Crystal; Symmetry; Case; experiment; Theory; Remark; Average volume per atom [Å^3/atom]
HfZrBr3Cl3; P31m, No. 157; 1/1 SL; -; rev-vdW-DF2; -; 28.6
NaLaTi2O6 (sodium lanthanum titanate); P4/mmm, No. 123; -; -; PBEsol; -; 11.6
Sr2Pd4As2SbP; P4mm; 2 + 2 superlattice; -; PBE; -; 20.7
Ag2Li4BiSb; P4/mmm, No. 123; 1/1 SL; -; PET-MAD-S 1.6 (machine-learned potential); doubtful: the cells may differ in a second way, such as a distortion that only some of them made, so their differences needn't come from the stated change; 18.4
HfSiO4; P21/c; -; HfSiO4 (I41/amd): volume = 10.73 Å³/atom (diffraction); PBE; -; 10.3
Ti2Ta2Si3Ge; Pm, No. 6; -; -; PET-MAD-S 1.6 (machine-learned potential); -; 15.7
hexagonal close-packed osmium; -; -; volume = 13.99 Å³/atom (diffraction); PET-OMat-S (machine-learned potential); -; 14.4
HfZrO4 (hafnium zirconate); Pc, No. 7; -; -; SevenNet-l3i5 (machine-learned potential); -; 12.0
WMoP2SbAs; Pm, No. 6; 2/2 SL; -; r²SCAN; -; 17.1
Cd2Hg2Zn2Se3S3; Pc, No. 7; 2/2 SL; -; PBEsol; -; 24.7
W2TiRuIr4; Pmm2, No. 25; 2/2 SL; -; PBEsol; -; 14.5
TaSnS2; P63/mmc, No. 194; -; volume = 20.49 Å³/atom (diffraction); PBEsol; -; 20.4
TaSiC2; P63mc; -; -; PET-MAD-S 1.6 (machine-learned potential); -; 12.3
AlGaAs2; P3m1, No. 156; 3/3 SL; -; GFN1-xTB (tight binding); -; 22.8
InAl2PAs2; Imm2, No. 44; -; -; PBE; -; 24.4
Ir (iridium); -; -; volume = 14.15 Å³/atom (diffraction); r²SCAN; -; 14.3
AlFe2; Fd-3m, No. 227; -; -; PBEsol; -; 11.9
GaAlSb2; R3m, No. 160; -; -; PET-OMAD-S (machine-learned potential); -; 28.8
K2ClI; R-3m, No. 166; -; -; MACE-MPA-0 (machine-learned potential); -; 38.8
CaMg2Bi2; P-3m1, No. 164; -; volume = 29.76 Å³/atom (diffraction); WC; -; 29.5
FePtPdNi; Pmmm, No. 47; -; -; MACE-MPA-0 (machine-learned potential); -; 13.7
SnGeSi6; P3m1, No. 156; 2/2 SL; -; r2SCAN+rVV10+SOC; -; 21.9
PdCoSi2; Pmmn, No. 59; -; -; SevenNet-l3i5 (machine-learned potential); -; 12.6
InAlAs2; R3m, No. 160; -; -; PBE; -; 26.4